Simulation summary

At the CHGNet 0.3.0 (machine-learned potential) level, KRbMn2O3 (potassium rubidium manganese oxide) in R-3m, no. 166 (remark: not the ground state; without LO-TO splitting) shows a highest-frequency Γ mode without LO–TO splitting of 449 cm⁻¹.
At the WC level, TaSiC2 in P3m1, no. 156 shows an electronic density of states near the Fermi level (within about 0.2 eV) of 0.220 states/eV per atom.
According to GGA-PBE, CuNiO2 (copper nickel oxide) in P2/m, no. 10 (using the MnNiO2 cell parameters) has an electronic density of states near the Fermi level (within about 0.4 eV) of 0.476 states/eV per atom and a maximum site-projected spin moment of 1.399 μ_B.
According to GGA-PBEsol, ferberite (FeWO4) in P2/c (+2.25% shear strain between [100] and [010]) has a total magnetic moment per atom of 0.67 μB per atom.
At the PET-MAD-S 1.6 (machine-learned potential) level, wurtzite gallium phosphide shows a bulk modulus B0 of 79 GPa. As measured, GaP (zincblende, F-43m) has a bulk modulus of 88.7 GPa.
At the LAK level, Au4In7Sb in Amm2 (at 1 GPa) shows an electronic density of states near the Fermi level (within about 0.4 eV) of 0.324 states/eV per atom.
At the GGA-PBE level, TlLuTe2 (thallium lutetium telluride) in R-3m, no. 166 (using the TlSbTe2 cell parameters) shows a theoretical minimum vertical band gap of 1.190 eV.
At the PBE+D3(BJ) level, HfPtSe4 (hafnium platinum selenide) in P2/m, no. 10 (under biaxial strain of +2% in the (100) plane, other dimensions fixed) (remark: doubtful: the gap is so narrow that the bands may be crossed or inverted) shows a theoretical band gap of 0.07 eV.
According to DFT-LDA, h-tungsten trioxide in P6/mmm, no. 191 has a theoretical band gap of 0.53 eV. As measured, WO3 (hexagonal, P6/mmm) has an optical gap of 3.17 eV (nanostructure, hydrothermal nanosheet film grown with 20% ethanol, UV-Vis Tauc plot).
At the rev-vdW-DF2 level, InB4N3As2 in Cm, no. 8 shows a formation energy of -0.13 eV per atom.
At the optB88-vdW level, WMoS4 (tungsten molybdenum sulfide) in P-6m2, no. 187 (at 4.5 GPa) shows a theoretical minimum vertical band gap of 1.542 eV. In the lab, WMoS4 (alloy, P63/mmc) at ambient pressure shows a smallest direct gap of 1.92 eV (80 K, reflectance).
According to PBE0, In2Al3As4Sb in Cm, no. 8 (using the Ga2Al3As4Sb cell parameters) has a theoretical minimum vertical band gap of 2.263 eV.
At the GGA-PBEsol level, Cd2Co3O5 (cadmium cobalt oxide) in I-4m2, no. 119 shows a mass density of 6.266 g/cm³, a nearest-neighbor distance averaged over all atoms of 1.997 Å, a unit-cell parameter a of 3.309 Å, a unit-cell parameter c of 23.31 Å and a ⟨d⟩ from the Co site to its 4 NNs of 1.922 Å.
According to GGA-PBE, Mg3Zn2O5 (magnesium zinc oxide) in R-3m, no. 166 (at 8 GPa) has an atomic volume of 9.4 A^3/atom.
At the GGA-PBEsol level, SiSn in P3m1 (+1% biaxial strain in the (11-20) plane) shows an electronic density of states near the Fermi level (within about 0.2 eV) of 0.182 states/eV per atom, a strain-induced change in total energy of 1.734 meV atom⁻¹ and a mean in-plane stress (negative in compression) of 1.083 GPa.
According to WC+SOC, indium monosulfide (InS) in Fm-3m, no. 225 (at 1 GPa) has an electronic density of states near the Fermi level (within about 0.2 eV) of 0.504 states/eV per atom.
At the SevenNet-l3i5 (machine-learned potential) level, In4SbBi3 in Amm2 (+1.6% uniaxial strain along [010], other dimensions held) shows a strain-induced change in total energy of 0.987 meV atom⁻¹ and a uniaxial stress σ (positive in tension) of 0.625 GPa.
At the SevenNet-l3i5+D3(BJ) (machine-learned potential) level, wurtzite CuCl in P63mc (-3% uniaxial strain along [11-20], other dimensions held) shows a strain-induced change in total energy of 3.851 meV atom⁻¹ and a uniaxial stress σ (positive in tension) of -2.232 GPa.
At the PBE+D3(BJ) level, alpha-lithium metaborate (-2.25% uniaxial deformation along [001]) shows a theoretical minimum vertical band gap of 5.887 eV. When unstrained LiBO2 (P21/c) is measured, the optical gap is 7.56 eV (vacuum-UV transmission cutoff).
At the GGA-PBEsol level, Cd2SnSiO6 in R3, no. 146 (-1.2% equibiaxial strain in (10-10)) (remark: doubtful) shows a directional harmonic mean hole mass ⟨1/mh*⟩⁻¹ of 2.551 mₑ.
At the PBE0@PBE level, Al3As2Sb in P3m1 (-3% biaxial strain in the (11-20) plane) shows a theoretical band gap of 1.64 eV.
According to GGA-PBEsol, BaMoS3 (barium molybdenum sulfide) in P6_3/mmc, no. 194 (-1.6% equibiaxial strain in (11-20)) has an atomic volume of 21.5 A^3/atom.
According to SevenNet-0 (machine-learned potential), Mg3Cu5O8 (magnesium copper oxide) in Pm, no. 6 has a Voigt–Reuss–Hill shear modulus of 19.18 GPa, a Hill-averaged Young's modulus of 54.49 GPa, a VRH Poisson's ratio of 0.420, a polycrystalline longitudinal elastic wave velocity vl of 5.553 km/s, a shear sound speed (polycrystalline) of 2.057 km/s and a Debye temperature ΘD from the average sound velocity of 304.7 K.
According to HSE06@PBE, pyrite-type CdS2 in Pa-3 (+3% uniaxial strain along [111], other dimensions held) has a theoretical minimum vertical band gap of 2.349 eV.
According to WC, CoNi2Cu intermetallic in P-6m2, no. 187 has an electronic density of states near the Fermi level (within about 0.2 eV) of 1.203 states/eV per atom, a Fermi-surface average of vF of 2.818 10⁵ m/s, a spin polarisation of the electronic states near the Fermi level of -69.91 % and a maximum site-projected spin moment of 1.749 μ_B.
According to HSE06 hybrid DFT, SrCrO4 in I41/amd has a theoretical minimum vertical band gap of 3.769 eV.
According to GGA-PBE, Fe2Au3Ni3 intermetallic in P-4m2, no. 115 has a mass density of 13.03 g/cm³, a nearest-neighbor distance averaged over all atoms of 2.643 Å, a unit-cell parameter a of 3.795 Å, a unit-cell parameter c of 7.777 Å and a ⟨d⟩ from the Au site to its 12 NNs of 2.725 Å.
According to GGA-PBEsol, TaWNb intermetallic in Amm2, no. 38 has an atomic volume of 16.8 A^3/atom.
According to DFT-LDA, SnHfO3 (tin hafnium oxide) in R-3, no. 148 has an atomic volume of 16.3 A^3/atom.
According to vdW-DF-cx, Mg3Zn2S5 (magnesium zinc sulfide) in I4/mmm, no. 139 (at 20 GPa) has an atomic volume of 14.5 A^3/atom.
At the PET-OMAD-S (machine-learned potential) level, La2Y2Si3 (lanthanum yttrium silicide) in P-6m2, no. 187 (at 3 GPa) shows an atomic volume of 29.0 A^3/atom.
At the revPBE level, half-Heusler YNiBi in F-43m (-1.5% biaxial strain in the (001) plane) shows a lowest q = 0 optical phonon frequency ν_opt (minus sign if imaginary) of 147.3 cm⁻¹.